Simulation summary

| Crystal | Symmetry | Case | Theory | Remark | Result | experimental value |
|---|---|---|---|---|---|---|
| NaLiRaSnSe₄ | I4̄, No. 82 | - | r²SCAN | - | volume 29.5 Å³/atom | - |
| AuRhO₂ | R3̄m, No. 166 | sheared by +5.4% between the [11̄00] and [0001] axes | HSE | - | mean nearest-neighbour (NN) spacing 2.042 angstrom | - |
| LaOs₂Zn₂C | P4/mmm, No. 123 | - | GGA-PBEsol | - | formation energy per atom -0.16 eV atom⁻¹ | - |
| Mn2Pd3Ni5 | P4/mmm | - | r²SCAN | - | calculated bandgap 0.00 eV | - |
| ZrPtSi | Pnma, No. 62 | +2.4% uniaxial deformation along [100] | r²SCAN+SOC | - | volume 16.5 Å³/atom | unstrained ZrPtSi (Pnma): volume 16.17 Å³/atom (295 K, diffraction) |
| ω-titanium | - | - | GFN1-xTB (tight binding) | - | volume 18.2 Å³/atom | Ti (P63/mmc): volume 17.66 Å³/atom (diffraction) |
| CCl₃F₃Ge | C2/m, No. 12 | keeping the CCl₃F₃Si lattice | rVV10 | doubtful | CBM effective mass 2.18 m_e | - |
| Ru₂Ni | C2/m, No. 12 | - | r²SCAN | - | formation energy per atom 0.18 eV atom⁻¹ | - |
| FePt6Pd | Pmm2 | - | GGA-PBEsol | - | magnetization M 0.57 Bohr magnetons per atom | - |
| W₂Ir₄CuNi | P4/nmm, No. 129 | +3% (001) biaxial strain | DFT-LDA | - | density of states within about 0.4 eV of the Fermi energy 0.657 states/eV per atom | - |
| La2Cu3ZnSn4 | P-4m2 | - | LAK | - | density of states within about 0.2 eV of the Fermi energy 0.276 states/eV per atom | - |
| C₂₀H₁₀N₂ | P1̄, No. 2 | - | r²SCAN+D3(BJ) | without LO-TO splitting | highest optical phonon frequency at Γ 3215 1/cm | - |